Within r2SCAN+D3(BJ), Sr4SSe3 (space group P4/mmm) is found to have a cell volume per atom of 30 A^3/atom.
Mo3TiC4 (space group Cmmm) was studied in DFT-r2SCAN, where its cell volume per atom equals 10 A^3/atom.
AgC8CuN8Ni2 (space group Amm2) was studied in r2SCAN+D3(BJ), where its cell volume per atom equals 15 A^3/atom.
Al3Cu3NbTa (space group P4mm) was studied in r2SCAN+rVV10+SOC, where its cell volume per atom equals 15 A^3/atom.
HfZr2C3 (space group P3m1) (-0.8% biaxial strain in the (0001) plane) was studied in DFT-r2SCAN, where its cell volume per atom equals 16 A^3/atom.
delafossite CuO2Y (space group R-3m) (+2% uniaxial strain parallel to [11-20]) was studied in PET-MAD-S 1.6+D3(BJ) (machine-learned potential), where its cell volume per atom equals 15 A^3/atom.
MgY2Ni2 (space group Immm) (at 1.5 GPa) was studied in DFT-HSE06, where its cell volume per atom equals 20 A^3/atom.
Within r2SCAN+rVV10+SOC, InLuSe2 (space group R3m) is found to have a cell volume per atom of 27 A^3/atom.
Within rVV10, I6Na2Te (space group P-31m) is found to have a cell volume per atom of 39 A^3/atom.
alpha-AgGaO2 (space group R-3m) (-1% uniaxial strain along [0001]) was studied in DFT-PBEsol, where its cell volume per atom equals 12 A^3/atom. As measured, unstrained AgGaO2 (Pna21) has a volume of 13.59 Å³/atom (293 K, diffraction).
AuMgPtSc (space group P4mm) was studied in PET-MAD-S 1.6 (machine-learned potential), where its cell volume per atom equals 18 A^3/atom.
Within rev-vdW-DF2, NbTa4W (space group C2/m) is found to have a cell volume per atom of 18 A^3/atom.